First-principles data

## Rb2CaCl4 [I4/mmm]
PET-MAD-S 1.6 (machine-learned potential) results
V/N: 33.5 Å³ per atom

## Sc3Ag2Zn3 [P-62m]
TM results
electronic density of states near the Fermi level (within about 0.2 eV): 0.852 states/eV per atom

## NbV2SiC4 [P3m1, no. 156]
RPA@r²SCAN results
formation energy from the elements: 0.12 eV per atom

## PdPt5Fe2 [I4/mmm, no. 139]
BLYP results
remark: not the ground state
net magnetization: 1.06 μB/atom

## Mg2RuGa [P6_3/mmc, no. 194]
MACE-MPA-0 (machine-learned potential) results
lowest zone-center optical phonon frequency (negative if imaginary): 69.25 cm-1

## C15 NbCr2 [Fd-3m, no. 227]
MACE-MPA-0 (machine-learned potential) results
remark: without LO-TO splitting
ω_max(Γ): 302 cm-1

## ordered Mg0.5Cd0.5SnO3 [Pm, no. 6]
GGA-PBEsol results
Hill-averaged shear modulus GH: 36.88 GPa
modulus of elasticity (Hill average): 99.35 GPa
maximum zone-centre vibrational frequency of the computational cell: 669.9 cm-1
ΔE_mix vs. P21/m CdSnO3 and P21/m MgSnO3: 13.46 meV/atom
VRH Poisson's ratio: 0.347
isotropic aggregate VP: 5.333 km/s

## Au2HPS4 [P1], +2% biaxial strain in the (001) plane
GGA-PBEsol results
remark: without LO-TO splitting
ω_max(Γ): 2479 cm-1

## Mg5Cu3 [Cmmm, no. 65]
r²SCAN+SOC results
remark: doubtful: it includes the strain energy of another functional's geometry
formation energy from the elements: -0.01 eV per atom

## Cs2NaRhCl6 [Fm-3m, no. 225]
DFT-LDA results
calculated Eg (direct): 1.211 eV

## AlB3P2As2 [Cmm2, no. 35]
GGA-PBEsol results
V/N: 14.7 Å³ per atom

## zirconium(IV) silicate [P6_3mc, no. 186]
GW (G0W0@HSE06) results
calculated E_gap: 7.44 eV
experiment: ZrSiO4 (I41/amd): band gap = 7.1 eV (estimate from synchrotron-excited luminescence spectra)

## Zr5Al2 [C2/m, no. 12], at 6 gigapascals
SCAN+rVV10 results
calculated E_gap: 0.00 eV

## CaZn3O4 [Amm2]
SevenNet-0 (machine-learned potential) results
bulk elastic modulus: 102 GPa

## TiCu2Ga [Fm-3m, no. 225], keeping the TiCu2Al lattice
r²SCAN results
room-temperature resistivity: 18.8 μΩ·cm

## ZnCd5S4Se2 [Cm]
HSE results
calculated Eg (direct): 1.943 eV

## HfCu [Cmme]
GGA-PBEsol results
electronic density of states near the Fermi level (within about 0.4 eV): 0.522 states/eV per atom

## W2TaMo3 [P2/m], on the lattice of Ti2TaMo3
r²SCAN results
mean nearest-neighbor separation: 2.692 Å
mean distance d_avg of the 14 nearest atoms from the W site: 2.935 Å

## ScRhPtSn [I-4m2, no. 119]
r²SCAN results
basal-plane ρλ: 45.76 10⁻¹⁶ Ω m²
ρλ figure of merit for c-axis transport: 18.95 10⁻¹⁶ Ω m²

## ordered Hf0.5Ti0.5SeTe [P2/m, no. 10]
HSE06+D3(BJ) results
remark: without LO-TO splitting
ω_max(Γ): 275 cm-1

## Mo6PtCu [Pm-3]
vdW-DF-C09 results
electronic density of states near the Fermi level (within about 0.2 eV): 0.839 states/eV per atom

## Ag2MgGeSe2Te2 [C2, no. 5]
DFT-LDA results
V/N: 27.3 Å³ per atom

## MgFeGa [I4mm]
GGA-PBEsol results
remark: not the ground state
V/N: 14.3 Å³ per atom

## TiAuGa [F-43m, no. 216]
HSE results
VRH Poisson's ratio: 0.323
isotropic aggregate VP: 4.665 km/s
speed of sound (shear waves, polycrystal): 2.387 km/s
Debye temperature from elastic constants: 301.7 K